SnSSe, sheet, +2.25% uniaxial strain in its plane, at right angles to a shortest lattice vector
functional: LDA
computed Eg^dir: 0.837 eV

Cs2SiCl2F4 in I4/mmm, (110) in-plane biaxial strain of -0.5%
functional: LDA
computed Eg^dir: 5.125 eV

HfO2 in P42/nmc
functional: GW (G0W0 from PBE)
computed Eg^dir: 6.385 eV
measured: HfO2 (phase not stated): smallest direct gap = 5.9 eV

α-NaN3
functional: GW (G0W0 from PBE)
computed Eg^dir: 7.784 eV

PbMgSSe in Pmm2
functional: PBEsol
computed Eg^dir: 1.649 eV

Si2GeSn in P-4m2, -0.5% biaxial strain in the (110) plane
functional: HSE06
computed Eg^dir: 0.884 eV

GaAlSb2 in Cm
functional: HSE06@PBE
computed Eg^dir: 1.093 eV

wurtzite MgTe in P63mc, (11-20) in-plane biaxial strain of +2.4%
functional: GW (G0W0 from PBE)
computed Eg^dir: 3.257 eV
measured: unstrained MgTe (β, wurtzite, P63mc): band gap = 3.49 eV (direct)

tetragonal SrTiO3 in I4/mcm, (001) in-plane biaxial strain of -1.5%
functional: GLLB-SC
computed Eg^dir: 4.180 eV
measured: unstrained SrTiO3 (perovskite, I4/mcm): band gap = 3.26 eV (single crystal, 3 K, optical absorption)

Al2B3P5 in R3m
functional: HSEsol
computed Eg^dir: 2.125 eV

2H-SiC, (10-10) in-plane biaxial strain of -0.75%
functional: PBEsol
computed Eg^dir: 3.810 eV
measured: unstrained SiC (cubic, F-43m): smallest direct gap = 6.0 eV (300 K)

Pb3SnS4 in P4/mmm, (110) in-plane biaxial strain of +1.6%
functional: LAK
computed Eg^dir: 0.682 eV

HfZrTi2O8 in Pm, +2% biaxial strain in the (001) plane
functional: r2SCAN
computed Eg^dir: 2.526 eV

Cd3HgZn2S6 in Cm
functional: r2SCAN
computed Eg^dir: 1.353 eV

cinnabar-type CdTe in P3121
functional: RPBE
computed Eg^dir: 0.188 eV
measured: CdTe (F-43m): band gap = 1.44 eV

HgZn2Sn3P6 in P-4m2
functional: HSE06
computed Eg^dir: 0.755 eV